{"formula": "W2CsO6", "sg": "Fd-3m", "xc": "DFT (PBEsol)", "a-axis length [angstrom]": 10.33, "mass density [g/cm^3]": 7.194, "nearest-neighbor distance averaged over all atoms [angstrom]": 2.075, "minimum distance from O to its nearest neighbors [angstrom]": 1.928, "longest center-to-vertex distance in the O coordination polyhedron [angstrom]": 1.928, "measured": "a = 10.321 Å (single crystal, 250 K, synchrotron single-crystal X-ray diffraction)"}
{"formula": "Si3GeSn2", "sg": "Cm", "case": "-2.25% uniaxial strain along [001]", "xc": "DFT (PBEsol)", "a-axis length [angstrom]": 21.39, "cell length b [angstrom]": 4.160, "c-axis lattice parameter [angstrom]": 7.005, "mass density [g/cm^3]": 4.455, "nearest-neighbor distance averaged over all atoms [angstrom]": 2.445, "minimum distance from Sn to its nearest neighbors [angstrom]": 2.525}
{"formula": "NbTaAs2P2", "sg": "Cm", "case": "+2% uniaxial strain along [001]", "xc": "DFT (PBEsol)", "a-axis length [angstrom]": 9.064, "cell length b [angstrom]": 3.285, "c-axis lattice parameter [angstrom]": 13.66, "mass density [g/cm^3]": 7.993, "nearest-neighbor distance averaged over all atoms [angstrom]": 2.519, "minimum distance from Nb to its nearest neighbors [angstrom]": 2.582}
{"formula": "AlGa2InO6", "sg": "R3", "case": "-1% biaxial strain in the (0001) plane", "xc": "DFT (PBE)", "a-axis length [angstrom]": 5.092, "c-axis lattice parameter [angstrom]": 13.75, "mass density [g/cm^3]": 6.087, "nearest-neighbor distance averaged over all atoms [angstrom]": 1.943, "minimum distance from O to its nearest neighbors [angstrom]": 1.903, "longest center-to-vertex distance in the O coordination polyhedron [angstrom]": 2.283}
{"formula": "SnVS2Se2", "sg": "P3m1", "case": "-1% biaxial strain in the (0001) plane", "xc": "PBE+D3(BJ)", "a-axis length [angstrom]": 3.513, "c-axis lattice parameter [angstrom]": 11.86, "mass density [g/cm^3]": 5.131, "nearest-neighbor distance averaged over all atoms [angstrom]": 2.511, "minimum distance from S to its nearest neighbors [angstrom]": 2.387, "longest center-to-vertex distance in the S coordination polyhedron [angstrom]": 2.547}
{"formula": "YSc5N6", "sg": "C2/m", "case": "+3% uniaxial strain along [100]", "xc": "DFT (PBEsol)", "a-axis length [angstrom]": 14.41, "cell length b [angstrom]": 3.190, "c-axis lattice parameter [angstrom]": 6.397, "mass density [g/cm^3]": 4.623, "nearest-neighbor distance averaged over all atoms [angstrom]": 2.234, "minimum distance from Y to its nearest neighbors [angstrom]": 2.318}
{"formula": "Pt3Zn3Ga2", "sg": "Pmm2", "xc": "DFT (PBE)", "a-axis length [angstrom]": 4.582, "cell length b [angstrom]": 5.679, "c-axis lattice parameter [angstrom]": 4.660, "mass density [g/cm^3]": 12.61, "nearest-neighbor distance averaged over all atoms [angstrom]": 2.635}
{"formula": "Sn2Cu3Li", "sg": "P-3m1", "xc": "DFT (PBE)", "a-axis length [angstrom]": 4.194, "c-axis lattice parameter [angstrom]": 14.68, "mass density [g/cm^3]": 6.458, "nearest-neighbor distance averaged over all atoms [angstrom]": 2.552}
{"formula": "SrRuO3", "sg": "Cmcm", "xc": "DFT (PBE)", "a-axis length [angstrom]": 3.249, "cell length b [angstrom]": 10.18, "c-axis lattice parameter [angstrom]": 7.483, "mass density [g/cm^3]": 6.350, "nearest-neighbor distance averaged over all atoms [angstrom]": 2.116, "shortest Ru–X distance (X any atom) [angstrom]": 1.961, "measured": "SrRuO3 (orthorhombic, Pnma): density = 6.484 g/cm³"}
{"formula": "Ni3Pd2PtSi3", "sg": "Pm", "case": "-1% biaxial strain in the (001) plane", "xc": "DFT (PBE)", "a-axis length [angstrom]": 6.223, "cell length b [angstrom]": 3.365, "c-axis lattice parameter [angstrom]": 6.339, "mass density [g/cm^3]": 9.420, "nearest-neighbor distance averaged over all atoms [angstrom]": 2.348, "minimum distance from Pd to its nearest neighbors [angstrom]": 2.312}
{"formula": "Pb6S5Se", "sg": "C2/m", "xc": "DFT (PBEsol)", "a-axis length [angstrom]": 13.28, "cell length b [angstrom]": 5.936, "c-axis lattice parameter [angstrom]": 8.399, "mass density [g/cm^3]": 7.842, "nearest-neighbor distance averaged over all atoms [angstrom]": 2.947, "β (conventional cell) [°]": 108.4}
{"formula": "ScRuLa2O6", "sg": "P4/mmm", "case": "at 3 GPa", "xc": "DFT (PBEsol)", "a-axis length [angstrom]": 3.947, "c-axis lattice parameter [angstrom]": 7.923, "mass density [g/cm^3]": 6.995, "nearest-neighbor distance averaged over all atoms [angstrom]": 2.129, "average distance from the Sc site to its 6 nearest neighbors [angstrom]": 1.984}